DFT results

crystal; symmetry; system; theory; remark; volume per atom [Å^3/atom]; experimental value
AgCdGaSe3; Cm; -; PBEsol; -; 25.6; -
ScInW2N6; Pm; -; SevenNet-0 (machine-learned potential); -; 14.3; -
Cs4ClBr3; Pm-3m; -; r²SCAN+SOC; -; 47.6; -
9R-BaRuO3; -; +1.6% uniaxial strain along [0001]; PET-MAD-S 1.6 (machine-learned potential); -; 13.8; unstrained BaRuO3 (R-3m): volume = 13.78 Å³/atom (diffraction)
Sr2HfTe4; Pbam; -; r2SCAN; -; 35.3; -
ScGaAl2N4; Cmmm; -; r²SCAN+rVV10; -; 9.4; -
CaI2; R-3m; -; PET-MAD-S 1.6+D3(BJ) (machine-learned potential); -; 40.1; -
Ti2Zn; P6_3/mmc; -; HISS; doubtful: a missing or small moment may come from starting with too little spin, or none; 15.9; -
SnGeSi; Cm; -; r2SCAN; -; 25.5; -
Mg2HgCd3S3Te3; P31m; -; PBEsol; -; 28.8; -
Ta2ZnAl; Amm2; +1% biaxial strain in the (001) plane; HSE06; -; 16.5; -
CaHgNi4; F-43m; -; HSE06; doubtful: the cells may be in different spin or electronic states, so their differences needn't come from the stated change; 14.6; -